Calculated properties

DFT-LDA run on orthorhombic Rb₃InI₄ in Cmmm, No. 65 finished: calculated widest band gap in the vicinity of the Fermi level = 2.757 eV, calculated occupied-unoccupied gap = 2.757 eV
PBEsol+D3(BJ) run on monoclinic zinc sulfide in Cm, No. 8, substitutional Se on the Zn site (site 2 of 5), on 1 of 15 sublattice sites finished: calculated widest band gap in the vicinity of the Fermi level = 1.212 eV, calculated occupied-unoccupied gap = 1.212 eV; vs experiment: undoped ZnS (phase not stated): band gap 3.68 eV (bulk, approximate value)
r2SCAN meta-GGA run on monoclinic K₂YBiS₄ in P2/m, No. 10, neutral antisite Y on the K sublattice (site 2 of 2), 32-atom supercell finished: calculated widest band gap in the vicinity of the Fermi level = 2.408 eV, calculated occupied-unoccupied gap = 0.000 eV
r2SCAN0 run on monoclinic Sr₂SiS₄ in P2₁/m, No. 11, substitutional O on the S site (site 2 of 3), on 1 of 16 sublattice sites finished: calculated widest band gap in the vicinity of the Fermi level = 5.101 eV, calculated occupied-unoccupied gap = 5.101 eV; vs experiment: undoped Sr2SiS4 (monoclinic P21/m): band gap 4.35 eV (powder, diffuse reflectance)
ωB97X run on BaSrTiSe4 in P21/m finished: calculated widest band gap in the vicinity of the Fermi level = 7.736 eV, calculated occupied-unoccupied gap = 7.736 eV
r2SCAN+D3(BJ)-ATM run on rhombohedral La₂PoH₄ in R3̄m, No. 166, neutral Po vacancy, 49-atom supercell finished: calculated widest band gap in the vicinity of the Fermi level = 1.424 eV, calculated occupied-unoccupied gap = 0.441 eV
HSE06 hybrid DFT run on tetragonal MgCdZn₂Te₄ in I4̄, No. 82, substitutional Ag on the Zn site (site 1 of 2), on 1 of 8 sublattice sites finished: calculated widest band gap in the vicinity of the Fermi level = 2.033 eV, calculated occupied-unoccupied gap = 0.000 eV
optPBE-vdW run on tetragonal germanium nitride in I4₁/amd, No. 141, substitutional Pt on the Ge site (6-fold site), on 1 of 12 sublattice sites finished: calculated widest band gap in the vicinity of the Fermi level = 1.778 eV, calculated occupied-unoccupied gap = 1.778 eV